DFT results

Compound & Symmetry & System & Method & Remark & Result & experiment \\
\hline
GaAlO$_3$ & Cm, No. 8 & N$_{O}$ center (next to 3 Ga), 5.56% N & HSE06@PBE & doubtful & theoretical width of the largest electronic gap close to E$_F$ 3.158 eV & GaAlO3 (alloy, R-3c): band gap = 6.45 eV (film, XPS energy-loss onset) \\
HfSi & P63/mmc & (10-10) surface, 6.5 Å film & DFT-PBE & - & vacuum work function 4.47 eV & - \\
Al6As2PSb3 & P31m & neutral As vacancy, 36-atom cell, from the pure elements & DFT (LDA) & doubtful: it includes the strain energy of another functional's geometry & ΔE$_f$ 3.79 eV & - \\
half-Heusler yttrium platinum antimonide & - & vanadium at the yttrium position, 25% V & DFT-HSE06 & - & net spin magnetic moment per cell 1.998 μB; highest spin magnetic moment among all atomic sites 2.096 μB & - \\
CoAgCuPd & P3m1, No. 156 & - & MS2 & - & electronic DOS in a window of about ±0.4 eV centered on the Fermi energy 0.494 states/eV per atom; spin polarization near the Fermi level -38.12 %; highest spin magnetic moment among all atomic sites 1.981 μB & - \\
(10$\bar{1}$0) Co$_2$NiSi$_6$ surface & P$\bar{3}$m1, No. 164 & 13.1 Å film & DFT (LDA) & - & electronic DOS in a window of about ±0.2 eV centered on the Fermi energy 0.369 states/eV per atom & - \\
hP12-tungsten diboride & P6$_3$/mmc, No. 194 & Mo$_{W}$ center, 1 in 16 & PET-OMat-S (machine-learned potential) & - & substitutional energy -0.40 eV & - \\
nickel monoboride (NiB) & Cmcm, No. 63 & (001) face, 8.9 Å film & DFT-PBE & - & electronic DOS in a window of about ±0.2 eV centered on the Fermi energy 0.294 states/eV per atom & - \\
In$_2$AlP$_3$ & P3m1, No. 156 & neutral P$_{Al}$ center, 24-atom cell, from the pure elements & PBEsol+D3(BJ) & doubtful: it includes the strain energy of another functional's geometry & ΔE$_f$ 2.52 eV & - \\
sodium hydroxide (NaOH) & Pbcm, No. 57 & - & DFT-PBEsol & - & cell length a 3.083 Å; b 5.983 Å; unit cell dimension c 6.190 Å & - \\
Ta$_3$CrTe$_3$Se$_5$ & - & freestanding sheet & DFT-r2SCAN & - & electronic DOS in a window of about ±0.4 eV centered on the Fermi energy 0.312 states/eV per atom; spin polarization near the Fermi level 15.88 %; highest spin magnetic moment among all atomic sites 2.127 μB & - \\
NiPtO4 & P2/m & sheet, 1 layer & rev-vdW-DF2 & - & EA 7.04 eV & - \\
Ba$_3$S$_2$Se & P$\bar{6}$m2, No. 187 & - & DFT-PBEsol & - & theoretical width of the largest electronic gap close to E$_F$ 2.014 eV; theoretical HOMO-LUMO gap 2.014 eV & - \\
(100) La$_2$Ni$_2$Ga$_3$Al surface & Cmmm, No. 65 & 8.5 Å film & DFT-PBE & - & surface energy σ 1.21 J m-2 & - \\
LiTiO$_2$ & I4$_1$/amd, No. 141 & - & DFT-r2SCAN & - & cell length a 4.047 Å; unit cell dimension c 8.427 Å; volumetric mass density 4.178 g/cm3; ⟨d$_{NN}$⟩ 2.023 Å; shortest interatomic distance 2.023 Å & LiTiO2 (Fm-3m): density = 3.8 g/cm³ (powder, cubic, disordered Li and Ti) \\
molybdenum phosphide (MoP) & P$\bar{6}$m2, No. 187 & - & DFT-PBEsol & doubtful: it includes the strain energy of another functional's geometry & formation enthalpy -0.76 eV per atom & - \\